Calculated properties

- Pt5Sn2 [P4/mmm], under uniaxial strain of +1% in the [110] direction: rev-vdW-DF2 density of states within about 0.2 eV of the Fermi energy 0.208 states/eV per atom
- CVMo [P3m1]: SCAN density of states within about 0.2 eV of the Fermi energy 0.524 states/eV per atom
- NbTi2S2Se4 [P3m1]: r²SCAN density of states within about 0.2 eV of the Fermi energy 0.398 states/eV per atom
- ScPdSn [P-62m]: v2-sregTM density of states within about 0.2 eV of the Fermi energy 0.352 states/eV per atom
- Ti5Te4 [I4/m], -0.8% (100) biaxial strain: r²SCAN density of states within about 0.2 eV of the Fermi energy 0.728 states/eV per atom, strain energy 0.919 meV per atom, mean in-plane stress (negative in compression) -0.692 GPa
- Sr2RhZn [P21/m]: TM density of states within about 0.2 eV of the Fermi energy 0.477 states/eV per atom
- Zr2CoNi [Amm2], -1% uniaxial strain along [001]: r²SCAN density of states within about 0.2 eV of the Fermi energy 0.831 states/eV per atom, average electron speed at the Fermi level 3.055 10⁵ m/s, strain energy 0.417 meV per atom, uniaxial tensile stress (negative in compression) -0.797 GPa
- LaLi3Al2 [P6/mmm], under uniaxial strain of +0.5% in the [11-20] direction: LDA (remark: doubtful: the cells may differ in a second way, such as a distortion that only some of them made, so their differences needn't come from the stated change) density of states within about 0.2 eV of the Fermi energy 0.715 states/eV per atom
- C15 ZrFe2, constrained to the NpFe2 lattice: r²SCAN (remark: doubtful: a control may not isolate what it is meant to, or may not be quite as described) density of states within about 0.2 eV of the Fermi energy 0.563 states/eV per atom, spin polarization near EF 3.88 %, largest atomic spin magnetic moment 2.361 μ_B; vs experiment: ZrFe2 (Fd-3m): ordered moment = 2.11 μB (for Fe, leaving out a diffuse negative magnetisation, at 4.2 K, by polarised neutron diffraction, on a single crystal)
- TaAl [Pm-3m]: MS2 density of states within about 0.2 eV of the Fermi energy 0.916 states/eV per atom
- Y2CrMoCSi2 [Cm]: r2SCAN+rVV10 density of states within about 0.2 eV of the Fermi energy 0.303 states/eV per atom
- Ti2BiSb3 [Fmm2], -0.5% (001) biaxial strain: r²SCAN density of states within about 0.2 eV of the Fermi energy 0.314 states/eV per atom, strain energy 0.702 meV per atom, mean in-plane stress (negative in compression) -0.899 GPa